Calculations on SnGe3Te4 [R3m] with HSE06 + spin-orbit coupling yield an electron effective mass along the lightest direction of 0.13 m₀, a me* (heaviest direction) of 0.28 m₀, an electron density-of-states effective mass of 0.19 m₀, an effective DOS Nc (T = 300 K) of 2.1e+18 per cm³, a hole eff. mass of 0.11 m₀ and a hole effective mass along the lightest direction of 0.087 m₀.

Experiment gives CaCuP (P63/mmc) a hole mass of 0.44 m_e (film). With HSE06 + spin-orbit coupling, we obtain for CaCuP [P63/mmc] an electron effective mass along the lightest direction of 0.69 m₀, a me* (heaviest direction) of 0.75 m₀, an electron density-of-states effective mass of 2.5 m₀, an effective DOS Nc (T = 300 K) of 9.9e+19 per cm³, a hole eff. mass of 0.23 m₀ and a hole effective mass along the lightest direction of 0.17 m₀.

With HSE06 + spin-orbit coupling, we obtain for Cu2HgSnTeSe3 [Cm] an electron effective mass along the lightest direction of 0.054 m₀, a me* (heaviest direction) of 0.060 m₀, an electron density-of-states effective mass of 0.045 m₀, an effective DOS Nc (T = 300 K) of 2.4e+17 per cm³, a hole eff. mass of 0.53 m₀ and a hole effective mass along the lightest direction of 0.33 m₀.

Experimentally, As2Se3 (phase not stated) has an electron mass of 0.36 m_e. Calculations on As2Se3 [C2/m] with HSE06 + spin-orbit coupling yield an electron effective mass along the lightest direction of 0.10 m₀, a me* (heaviest direction) of 4.3 m₀, an electron density-of-states effective mass of 0.65 m₀, an effective DOS Nc (T = 300 K) of 1.3e+19 per cm³, a hole eff. mass of 0.61 m₀ and a hole effective mass along the lightest direction of 0.42 m₀.

With HSE06 hybrid DFT, we obtain for Y6RuO12 [R-3] an electron effective mass along the lightest direction of 3.6 m₀, a me* (heaviest direction) of 4.1 m₀, an electron density-of-states effective mass of 2.6 m₀, an effective DOS Nc (T = 300 K) of 1.1e+20 per cm³, a hole eff. mass of 3.1 m₀ and a hole effective mass along the lightest direction of 2.8 m₀.

Calculations on Ag2HgGeTeSe3 [Cm] with HSE06 + spin-orbit coupling yield an electron effective mass along the lightest direction of 0.079 m₀, a me* (heaviest direction) of 0.10 m₀, an electron density-of-states effective mass of 0.074 m₀, an effective DOS Nc (T = 300 K) of 5.1e+17 per cm³, a hole eff. mass of 0.35 m₀ and a hole effective mass along the lightest direction of 0.15 m₀.

With HSE06 + spin-orbit coupling, we obtain for Bi4GeSe7 [P-3m1] an electron effective mass along the lightest direction of 0.12 m₀, a me* (heaviest direction) of 0.61 m₀, an electron density-of-states effective mass of 0.16 m₀, an effective DOS Nc (T = 300 K) of 1.6e+18 per cm³, a hole eff. mass of 0.26 m₀ and a hole effective mass along the lightest direction of 0.20 m₀.

With HSE06 + spin-orbit coupling, we obtain for ZnWN2 [P6_3mc] an electron effective mass along the lightest direction of 0.25 m₀, a me* (heaviest direction) of 0.58 m₀, an electron density-of-states effective mass of 0.93 m₀, an effective DOS Nc (T = 300 K) of 2.3e+19 per cm³, a hole eff. mass of 0.48 m₀ and a hole effective mass along the lightest direction of 0.42 m₀.